Simulation summary

| compound | space group | system | theory | remark | result | lab value |
|---|---|---|---|---|---|---|
| SrAg₄PSb | R3m | -1% equibiaxial strain in (0001) | PBEsol | - | lattice constant a 4.504 Å; lattice constant c 24.60 Å; density 7.747 g/cm³; mean distance to the nearest neighbour 2.725 Å; shortest distance from Sr to its first shell of neighbours 3.155 Å; longest distance from Sr to its first shell of neighbours 3.851 Å | - |
| Zr2CS MAX phase | P63/mmc | +1.2% biaxial strain in the (11-20) plane | r2SCAN | - | lattice constant a 3.452 Å; lattice constant c 12.35 Å; density 5.957 g/cm³; mean distance to the nearest neighbour 2.425 Å; shortest distance from C to its first shell of neighbours 2.328 Å; longest distance from C to its first shell of neighbours 2.350 Å | unstrained Zr2CS (MAX phase, P63/mmc): a = 3.4, c = 12.13 Å; unstrained Zr2CS (P63/mmc): density = 6.2 g/cm³ (theoretical density from lattice parameters) |
| Co₂Cu intermetallic | I4/mcm | under an applied pressure of 12 GPa | PBE | - | lattice constant a 5.479 Å; lattice constant c 4.465 Å; density 8.989 g/cm³; mean distance to the nearest neighbour 2.213 Å; shortest distance from Co to its first shell of neighbours 2.203 Å; longest distance from Co to its first shell of neighbours 2.387 Å | - |
| tungsten rhenium sulfide (WReS₄) | P-6m2 | - | PBE+D3(BJ) | - | lattice constant a 3.147 Å; lattice constant c 12.01 Å; density 8.038 g/cm³; mean distance to the nearest neighbour 2.403 Å | - |
| indium gallium oxide (InGaO₃) | Cm | uniaxially strained by -1.6% along [001] | PBEsol | - | lattice constant a 12.36 Å; lattice constant b 3.183 Å; lattice constant c 6.320 Å; density 6.450 g/cm³; mean distance to the nearest neighbour 1.951 Å; shortest distance from O to its first shell of neighbours 1.879 Å | - |
| bismuth indium tantalum selenide (BiInTa₂Se₈) | P2 | under an applied pressure of 0.5 GPa | PBE+D3(BJ) | - | lattice constant a 5.806 Å; lattice constant b 7.839 Å; lattice constant c 6.436 Å; density 7.469 g/cm³; mean distance to the nearest neighbour 2.616 Å; shortest distance from Bi to its first shell of neighbours 2.834 Å | - |
| niobium tungsten rhenium sulfide (NbW₂ReS₈) | P3m1 | - | PBE+D3(BJ) | - | lattice constant a 3.200 Å; lattice constant c 23.77 Å; density 7.115 g/cm³; mean distance to the nearest neighbour 2.416 Å | - |
| Cu₃PAs | P-6m2 | - | PBEsol | - | lattice constant a 3.792 Å; lattice constant c 6.738 Å; density 5.868 g/cm³; mean distance to the nearest neighbour 2.247 Å; shortest distance from As to its first shell of neighbours 2.488 Å; longest distance from As to its first shell of neighbours 2.488 Å | - |
| MgGeN₂ | P3m1 | -0.5% equibiaxial strain in (0001) | PBE | - | lattice constant a 3.228 Å; lattice constant c 5.421 Å; density 4.242 g/cm³; mean distance to the nearest neighbour 1.889 Å; shortest distance from N to its first shell of neighbours 1.773 Å; longest distance from N to its first shell of neighbours 2.168 Å | unstrained MgGeN2 (Pna21): density = 4.41 g/cm³ (X-ray density, X-ray powder diffraction) |
| Al₂Ga₂NP₃ | R3m | under an applied pressure of 1.5 GPa | PBEsol | - | lattice constant a 3.682 Å; lattice constant c 36.35 Å; density 3.506 g/cm³; mean distance to the nearest neighbour 2.197 Å; shortest distance from Ga to its first shell of neighbours 1.945 Å; longest distance from Ga to its first shell of neighbours 2.334 Å | - |
| Nb₂Se₃Te | P3m1 | +1% equibiaxial strain in (0001) | PBE+D3(BJ) | - | lattice constant a 3.507 Å; lattice constant c 12.40 Å; density 6.919 g/cm³; mean distance to the nearest neighbour 2.632 Å; shortest distance from Nb to its first shell of neighbours 2.588 Å; longest distance from Nb to its first shell of neighbours 2.794 Å | - |
| cesium gold telluride (CsAuTe) | Pmma | -3.6% equibiaxial strain in (001) | PBEsol | doubtful | lattice constant a 5.710 Å; shortest distance from Au to its first shell of neighbours 2.623 Å; longest distance from Au to its first shell of neighbours 2.623 Å | CsAuTe (Pmma): a = 6.211, b = 5.327, c = 7.172 Å (diffraction, on the paper's own axes) |
| BaCo2CN | Fmmm | -1.5% biaxial strain in the (001) plane | PBEsol | - | lattice constant a 8.416 Å; lattice constant b 8.466 Å; lattice constant c 9.128 Å; density 5.744 g/cm³; mean distance to the nearest neighbour 2.019 Å; shortest distance from Ba to its first shell of neighbours 3.191 Å | - |
| NaLiTaNbO₆ | R3 | - | PBE | - | lattice constant a 5.401 Å; lattice constant c 13.95 Å; density 5.651 g/cm³; mean distance to the nearest neighbour 1.976 Å | - |
| GeSn₃S₅Se₃ | Pm | +1.6% equibiaxial strain in (001) | PBE+D3(BJ) | - | lattice constant a 6.457 Å; lattice constant b 3.736 Å; lattice constant c 11.48 Å; density 4.953 g/cm³; mean distance to the nearest neighbour 2.577 Å; shortest distance from S to its first shell of neighbours 2.458 Å | - |
| GeSi₃ | Cm | uniaxially strained by +1.5% along [100] | PBEsol | - | lattice constant a 20.49 Å; lattice constant b 3.876 Å; lattice constant c 6.738 Å; density 3.109 g/cm³; mean distance to the nearest neighbour 2.373 Å; shortest distance from Si to its first shell of neighbours 2.353 Å | - |